Calculated properties

Q: What does PET-OMat-S (machine-learned potential) give for ScAgNiGa (P63mc)?
A: The cell volume per atom is 17 Å³/atom.

Task: estimate the WC result for ReNiSn (F-43m, no. 216).
Answer: cell volume per atom 17 Å³/atom

Q: What does DFT (r2SCAN) give for Cu2C3S3 (P-1, no. 2) (at 9 GPa)?
A: The cell volume per atom is 12 Å³/atom.

Task: estimate the DFT-PBEsol result for CeCoSi (P4/nmm, no. 129) (+1.5% uniaxial strain along [001]).
Answer: cell volume per atom 17 Å³/atom

Q: What does DFT-PBEsol give for Sc6Pd2Ga3Sn (I4mm, no. 107)?
A: The cell volume per atom is 19 Å³/atom.

Task: estimate the DFT-PBEsol result for WAlO4 (P-42_1m, no. 113).
Answer: cell volume per atom 10 Å³/atom
Measurements on WAlO4 (C2/m) find a volume of 9.78 Å³/atom (diffraction).

Q: What does LAK give for wolframite InTaO4 (-1% uniaxial strain along [100])?
A: The cell volume per atom is 12 Å³/atom.
In the lab, unstrained InTaO4 (P2/c) shows a volume of 11.98 Å³/atom (diffraction).

Q: What does hybrid DFT (HSE06) give for VAl2 (I4/mmm) (remark: not the ground state)?
A: The cell volume per atom is 15 Å³/atom.

Task: estimate the DFT (r2SCAN) result for ScAuGa (C2/m, no. 12).
Answer: cell volume per atom 18 Å³/atom

Q: What does MACE-MPA-0 (machine-learned potential) give for Sc2FeGe4Sn2 (I4/mmm)?
A: The cell volume per atom is 19 Å³/atom.

Task: estimate the DFT-PBEsol result for NiCo3Si8 (Cmmm, no. 65).
Answer: cell volume per atom 13 Å³/atom

Task: estimate the r2SCAN+rVV10 result for CCl2F3I (Cmce).
Answer: cell volume per atom 20 Å³/atom

Task: estimate the DFT-PBEsol result for Nb2V3N5 (P-6m2).
Answer: cell volume per atom 9 Å³/atom

Q: What does HSE06+D3(BJ) give for W3ZrS6Te2 (Imm2)?
A: The cell volume per atom is 19 Å³/atom.

Q: What does PET-OMat-S (machine-learned potential) give for LiScTiCoCu2Al3 (Pm, no. 6)?
A: The cell volume per atom is 15 Å³/atom.

Task: estimate the rMS-RPBEl result for AlB2 (P6/mmm).
Answer: cell volume per atom 9 Å³/atom